At the WC level, ordered Ga$_{0.25}$Al$_{0.75}$P$_{0.5}$As$_{0.5}$ in Amm2, no. 38 shows a computed bandgap of 1.17 eV.
At the PET-OMat-S (machine-learned potential) level, HfZr$_{2}$MoN$_{4}$ in I4/mmm, no. 139 shows a wavenumber of the lowest-lying optical phonon at the Brillouin zone centre (negative if imaginary) of -145.4 cm⁻¹.
At the hybrid DFT (HSE06) level, Hf2ZrTaN4 in P3m1 shows a computed bandgap of 0.00 eV.
According to DFT (r2SCAN), MgO (magnesium monoxide) in P4$_{2}$/mnm, no. 136 (-1% [110] uniaxial strain) has an average volume per atom of 12.2 A^3/atom. Experimentally, unstrained MgO (Fm-3m) has a volume of 9.34 Å³/atom (300 K, diffraction).